First-principles data

Q: What does r²SCAN+rVV10 give for As2 La2 Sr1 (P4/mbm)?
A: The d(log moment)/d(log volume) is 2.78 and the bulk modulus (K) is 57.6 GPa.

Task: estimate the HSE06 result for keutschite (AgCu2AsS4).
Answer: calculated electronic band gap 1.2 eV

Task: estimate the r²SCAN result for Al11 La1 Ru1 (C2/m).
Answer: formation enthalpy -0.3 eV atom⁻¹

Q: What does r²SCAN shifted to the HSE06 gap give for Mg1 O6 Te2 Zn1 (C2/c)?
A: The real part of the refractive index for E ∥ b at 589 nm is 1.98, the refractive index n at 31° from [100] (λ = 589 nm) is 2.01 and the n(589 nm) at 56° from c is 2.12.

In the lab, ZrGeTe4 (Cmc21) shows a band gap of 0.5 eV (photoresponse onset).
Task: estimate the GW (G0W0@r²SCAN) result for ZrGeTe4 (Cmc21).
Answer: calculated electronic band gap 0.8 eV

Task: estimate the r²SCAN result for As1 La2 O2 P1 Rh2 (P4mm).
Answer: O 2p partial density of states at the Fermi level per eV per O atom 0.028

Task: estimate the r²SCAN+rVV10 result for Eu1 Na2 Sb2 Zn1 (Pmc21).
Answer: volume 27 Å³ per atom

Task: estimate the r²SCAN result for Ca1 Ga4 Ir2 Ru1 (R-3m).
Answer: formation enthalpy -0.5 eV atom⁻¹

Task: estimate the r²SCAN+rVV10 result for Na2 Pa2 Pu1 Se6 (C2/m).
Answer: calculated insulating-spin bandgap 2.89 eV

Q: What does r²SCAN give for Cd13 Cs1 (Fm-3c)?
A: The rigidity modulus is 30.4 GPa, the E is 75.2 GPa, the Poisson ratio (ν) is 0.24, the ρ_calc is 7.82 g/cm^3, the bulk modulus (K) is 47.9 GPa and the A^U is 0.09.

Task: estimate the r²SCAN result for F6 O2 Re2 Tl1 (C2/m).
Answer: volume 15 Å³ per atom

Q: What does HSE06 give for La1 Te6 Y3 (P21/m)?
A: The calculated electronic band gap is 0.8 eV.

Task: estimate the r²SCAN result for Ag2 Ni1 Pt3 (P-3m1).
Answer: d(log moment)/d(log volume) 0.55 and bulk modulus (K) 186 GPa

Task: estimate the r²SCAN result for NbIr4Zn3 (P4/mmm).
Answer: ρ × λ (worst axis) 20.3 ×10⁻¹⁶ Ω m²

Task: estimate the r²SCAN+rVV10 result for Na2H2P2O6·6H2O (C2/c).
Answer: second-order elastic constant C11 63.7 GPa, second-order elastic constant C12 20.8 GPa, second-order elastic constant C13 21.4 GPa, second-order elastic constant C22 59.0 GPa, second-order elastic constant C23 22.5 GPa and second-order elastic constant C33 51.5 GPa

Q: What does HSE06 give for K2WBr4Cl2 (C2/m)?
A: The calculated electronic band gap is 1.2 eV.

Task: estimate the r²SCAN+U result for Cr1 F6 K1 Na2 (P21/c).
Answer: spontaneous magnetization 0.25 T

Task: estimate the r²SCAN+rVV10 result for Ba4 Cu12 Rb6 Se13 (Im-3).
Answer: ratio of bulk to shear moduli (K/G) 2.30, compressional wave velocity 3.32 km/s, vt 1.74 km/s, average sound velocity 1.95 km/s, Debye temperature θD 198 K and theoretical minimum κL 0.44 W/m·K

Task: estimate the r²SCAN result for ordered Nb2W2.5Mo0.5 (P4/mmm).
Answer: ρ × λ (worst axis) 10.3 ×10⁻¹⁶ Ω m²

Task: estimate the r²SCAN result for Y2Sc2Si2O (I4/mmm).
Answer: ε′(633 nm) 7.4 and imaginary part of the dielectric function at 633 nm 16

Task: estimate the r²SCAN result for Sc5Ni2 (C2/c).
Answer: hyperbolic bandwidth 0.00 eV and mean ε2 over 800–2500 nm (interband only, no Drude term) 28

Q: What does r²SCAN give for Ir1 La2 Mg4 Ru1 (Amm2)?
A: The ε2 at 3 eV excluding the intraband (Drude) term is 13 and the ε2 at 5 eV excluding the intraband (Drude) term is 5.1.

Task: estimate the r²SCAN result for rock-salt thorium monocarbide.
Answer: Th 6d partial density of states at the Fermi level per eV per Th atom 0.20, Th 5f partial density of states at the Fermi level per eV per Th atom 0.12 and C 2p partial density of states at the Fermi level per eV per C atom 0.41

Task: estimate the r²SCAN result for Sc1 Ti1 Zr1 (P-6m2).
Answer: unscreened Drude plasma energy 3.35 eV, smallest eigenvalue of the unscreened plasma frequency tensor 2.96 eV, lowest plasmon excitation energy 6.86 eV, fraction of incident sunlight absorbed by an opaque specimen 43 %, visible transmittance T_vis at a film thickness of 10 nm 19 % and hyperbolic bandwidth 0.00 eV

Q: What does HSE06 give for As2 S3 Sn6 Te1 (C2/m)?
A: The calculated Eg (with SOC) is 0.00 eV.

Task: estimate the r²SCAN result for Hf1 Pd1 Zn4 (P6/mmm).
Answer: ρ × λ (worst axis) 18.4 ×10⁻¹⁶ Ω m²

Task: estimate the r²SCAN+rVV10 result for Ga1 La1 O1 Sr2 (P4/mmm).
Answer: magnitude of the La quadrupole coupling constant 42.6 MHz, highest nuclear quadrupole resonance frequency of lanthanum 9.13 MHz, principal component of the electric field gradient at the gallium site -0.21 ×10²¹ V/m², asymmetry parameter of the electric field gradient at Ga 0.00, magnitude of the Ga quadrupole coupling constant 0.886 MHz and highest nuclear quadrupole resonance frequency of gallium 0.443 MHz

Q: What does r²SCAN give for ScZrRhPd (F-43m)?
A: The Sc 3d partial density of states at the Fermi level per eV per Sc atom is 0.57, the Zr 4d partial density of states at the Fermi level per eV per Zr atom is 1.09, the Rh 4d partial density of states at the Fermi level per eV per Rh atom is 0.56 and the Pd 4d partial density of states at the Fermi level per eV per Pd atom is 0.30.

Task: estimate the r²SCAN+rVV10 result for C28H24CoN4O10 (P-1).
Answer: dE_g/dP -2.9 meV/GPa, calculated volume deformation potential of the band gap aV 0.05 eV, calculated volume deformation potential of the minimum direct band gap 0.05 eV and bulk modulus (K) 15.8 GPa

Q: What does r²SCAN give for Mg1 Pd12 Ti6 (R-3)?
A: The Ti 3d electron count per atom (filled states) is 2.7, the centroid of the occupied Ti 3d PDOS (EF = 0) is -2.18 eV, the Pd 4d electron count per atom (filled states) is 9.3 and the centroid of the occupied Pd 4d PDOS (EF = 0) is -3.59 eV.

Q: What does r²SCAN give for Ba5 Ga5 Pb1 (P-6m2)?
A: The unscreened plasma frequency is 2.44 eV, the RMS Fermi velocity is 4.87 ×10⁵ m/s, the ρ0λ product is 46.4 ×10⁻¹⁶ Ω m², the minimum plasma energy ħω_p is 1.94 eV, the max. plasma freq. is 2.66 eV and the ρ × λ (best axis) is 42.2 ×10⁻¹⁶ Ω m².

Task: estimate the r²SCAN result for ordered Hf0.5Zr0.5Si (Amm2).
Answer: second-order elastic constant C44 90.8 GPa, second-order elastic constant C55 83.1 GPa and second-order elastic constant C66 159 GPa